r2SCAN meta-GGA gives tetragonal Cr2SeTe [P4mm] (on the lattice of Mn2SeTe) a net spin moment of 0.17 μ_B/atom. r2SCAN+rVV10 predicts that tetragonal Cd2HgTe3 [I-4m2] has a cell volume per atom of 34.8 Å³ per atom. HSE06@PBE gives LaYAl2O6 [I-42m] a calculated VBM–CBM gap of 5.46 eV. DFT (PBEsol) predicts that trigonal MgO3Zn2 [P3m1] (-1% biaxial strain in the (0001) plane) has an elastic strain energy of 1.572 meV atom⁻¹ and an average in-plane stress (tensile positive) of -2.123 GPa. MACE-MPA-0 (machine-learned potential) gives In6AlGaSe8 [Amm2] a cell volume per atom of 29.4 Å³ per atom. PBE+D3(BJ) predicts that In2SeS [P-3m1] has a cell volume per atom of 27.9 Å³ per atom. Tersoff (force field) predicts that rhombohedral Ge3Si7 [R3m] has an elastic stiffness coefficient c44 of 47.81 GPa. PBE+D3(BJ) gives tetragonal CdHgSe2 [P-4m2] (+1% biaxial strain in the (001) plane, other dimensions held) an elastic strain energy of 1.696 meV atom⁻¹ and an average in-plane stress (tensile positive) of 0.979 GPa. In the lab, unstrained B2Y (P6/mmm) shows a volume of 12.12 Å³/atom (diffraction). PET-MAD-S 1.6 (machine-learned potential) predicts that AlB2-type B2Y (-3% uniaxial strain along [11-20]) has a cell volume per atom of 12.0 Å³ per atom. MACE-MPA-0+D3(BJ) (machine-learned potential) gives monoclinic Cl6Mg2Zn [C2/m] (+2% biaxial strain in the (001) plane) a cell volume per atom of 22.2 Å³ per atom. DFT (PBE) gives rhombohedral CdCl6Hf [R-3m] (remark: doubtful: it includes the strain energy of another functional's geometry) an E_form of -1.60 eV per atom. MACE-MPA-0+D3(BJ) (machine-learned potential) predicts that orthorhombic CdCsSe3Y [Cmcm] (+1.2% shear strain between [010] and [001]) has an elastic strain energy of 0.176 meV atom⁻¹ and a shear stress τ of 0.153 GPa. Measurements on MnTe (NiAs type, P63/mmc) at ambient pressure find an ordered moment of 5 μB (for Mn). SCAN gives hexagonal MnTe [P63/mmc] (at 2 GPa) a maximum site-projected spin moment of 4.027 Bohr magnetons. MACE-MPA-0+D3(BJ) (machine-learned potential) predicts that Janus SSeSn [P3m1] has an E_form of -0.47 eV per atom. In experiments on unstrained BaFe2P2O8 (R-3), the ordered moment is 5 μB (for Fe, powder neutron diffraction). LDA+U predicts that BaFe2P2O8 [P-1] (+1.6% uniaxial strain along [010]) has a maximum site-projected spin moment of 3.631 Bohr magnetons. HSE06@PBE gives trigonal Mo2S7SeW2 [P3m1] (-1.5% biaxial strain in the (0001) plane) (remark: doubtful: the k-points may have missed a band edge, or a crossing of bands) a calculated VBM–CBM gap of 1.22 eV. DFT-LDA predicts that orthorhombic Cd4Pt [Ccce] has an electronic density of states near the Fermi level (within about 0.2 eV) of 0.392 states/eV per atom. PBE0 gives tetragonal S2Sc2Se [I-4m2] (at 6 GPa) a calculated VBM–CBM gap of 1.79 eV. DFT (PBEsol) gives AuInSe2 [P3m1] a cell volume per atom of 27.4 Å³ per atom. DFT (PBEsol) predicts that rhombohedral Al4C5HfZr [R3m] (-1.2% biaxial strain in the (0001) plane) has an electronic density of states near the Fermi level (within about 0.4 eV) of 0.156 states/eV per atom, an elastic strain energy of 5.197 meV atom⁻¹ and an average in-plane stress (tensile positive) of -6.009 GPa. r2SCAN+rVV10 predicts that cubic As2O7Pb2 [Fd-3m] (remark: doubtful) has an electronic density of states near the Fermi level (within about 0.4 eV) of 0.301 states/eV per atom. DFT (PBE) gives tetragonal AgCl2Rb [P4/mmm] (remark: doubtful) a directionally averaged hole effective mass (harmonic mean) of 0.926 m0. SevenNet-0 (machine-learned potential) gives Sr2SiN2Cl2 [C2/m] a K0 of 40 GPa. r2SCAN meta-GGA predicts that monoclinic Mo2N6NbZr3 [Cm] (+0.5% biaxial strain in the (010) plane) has an electronic density of states near the Fermi level (within about 0.4 eV) of 0.237 states/eV per atom, an elastic strain energy of 0.990 meV atom⁻¹ and an average in-plane stress (tensile positive) of 2.914 GPa.